Computed values

O4 P4 Se3 in Amm2 by HSE03 (remark: doubtful: it relaxed to a cell whose proportions differ from the given one's by over 8%) → volume per atom 23 Å³/atom
As4 Nb1 Ta1 in Cm, -3% uniaxial strain along [001] by r²SCAN (remark: without LO-TO splitting) → highest-frequency Γ mode without LO–TO splitting 298 cm-1
In1 N2 Sn1 Zr4 in P-6m2 by HSE06 → formation enthalpy -1.2 eV/atom
NiAl3 in Pmmm by PET-OMAD-S (machine-learned potential) → volume per atom 14 Å³/atom
MgZnSe2 in P3m1 by PBEsol → electron band mass 0.13 m0
Bi2 Na1 Rb1 Se4 in C2 by r²SCAN (remark: without LO-TO splitting) → highest-frequency Γ mode without LO–TO splitting 180 cm-1
CaAu2Ge2 in I4/mmm by r2SCAN-L → volume per atom 21 Å³/atom; vs experiment: volume 20.08 Å³/atom (diffraction)
Lu3HfPd4 in Cm, +0.8% uniaxial strain along [001] by r²SCAN → longest Lu bond length in the first coordination shell 2.994 angstrom, average Poisson strain -0.312 %
Ti2VAg in P42/mmc by r²SCAN → formation enthalpy 0.1 eV/atom
Cu1 Se2 Y1 in C2/m, on the lattice of ScCuSe2 by PBEsol → theoretical direct gap Eg,dir 0.712 eV
Au2 Se1 Te1 in Cmc21 by vdW-DF3-opt1 (remark: doubtful: it includes the strain energy of another functional's geometry) → formation enthalpy 0.1 eV/atom
Co4 La3 Lu1 Si4 in I4mm by PBEsol (remark: doubtful: it relaxed to a cell whose proportions differ from the given one's by over 8%) → bulk modulus 69 GPa
Cs2 F6 Na1 Tl1 in Fm-3m by HSE06 (remark: without LO-TO splitting) → highest-frequency Γ mode without LO–TO splitting 460 cm-1
stannite Cu2ZnSiTe4, +0.75% uniaxial strain along [110] by PBEsol (remark: without LO-TO splitting) → highest-frequency Γ mode without LO–TO splitting 343 cm-1
C1 O1 Ti2 in R3m by r2SCAN+D3(BJ) → D(E) averaged from about 0.2 eV below to about 0.2 eV above EF 0.188 states/eV per atom, Fermi velocity averaged over the Fermi surface 2.865 10⁵ m/s
Al4 La3 S12 Y1 in Pm by DSH → theoretical electronic band gap 3.4 eV
Ba1 Ni1 O3 in P63mc by HISS+SOC → theoretical electronic band gap 3.7 eV
Pt2 Sr1 Zn3 in P6/mmm by rev-vdW-DF2 → D(E) averaged from about 0.2 eV below to about 0.2 eV above EF 0.352 states/eV per atom
CaAuO2 in C2/m by r²SCAN → electron band mass 0.40 m0
Mo1 N4 Ti3 in Pmmm by PBEsol → formation enthalpy -1.5 eV/atom
L12 AuTi3 by HISS → D(E) averaged from about 0.2 eV below to about 0.2 eV above EF 0.984 states/eV per atom, Fermi velocity averaged over the Fermi surface 2.643 10⁵ m/s
Ba4 Si1 Sn1 Te8 in Pm by PBEsol → frequency of the lowest Γ-point optical mode (negative values denote imaginary frequencies) -26.74 cm-1
At8 Cd1 Zn3 in P-3m1 by PET-MAD-S 1.6+D3(BJ) (machine-learned potential) → formation enthalpy -0.6 eV/atom
Cd1 Sb4 Zn1 in Pc by r2SCAN+rVV10 → theoretical electronic band gap 0.8 eV